DFT results

MACE-MPA-0+D3(BJ) (machine-learned potential) gives carbon dioxide-III a mean atomic volume of 16.8 Å³ per atom. Experimentally, CO2 (Pa-3) has a volume of 14.82 Å³/atom (150 K, diffraction).
GGA-PBEsol gives Ni4CoPd2 (space group Imm2) a mean atomic volume of 11.7 Å³ per atom.
r2SCAN+D3(BJ) gives SnZrSe2Te2 (space group P-3m1) ((0001) biaxial strain, ε = -3%) a mean atomic volume of 27.8 Å³ per atom.
HISS gives BeGePSb (space group Cc) a mean atomic volume of 20.7 Å³ per atom.
BEEF-vdW gives HfCu2SSe2 (space group C2/m) a mean atomic volume of 21.0 Å³ per atom.
r²SCAN predicts that MnAg3 (space group Pm-3m) (remark: not the ground state) has a mean atomic volume of 17.1 Å³ per atom.
r²SCAN gives Zn2Hg2Pd (space group R-3m) a mean atomic volume of 17.3 Å³ per atom.
r²SCAN gives L10-ordered AuFe a mean atomic volume of 15.0 Å³ per atom.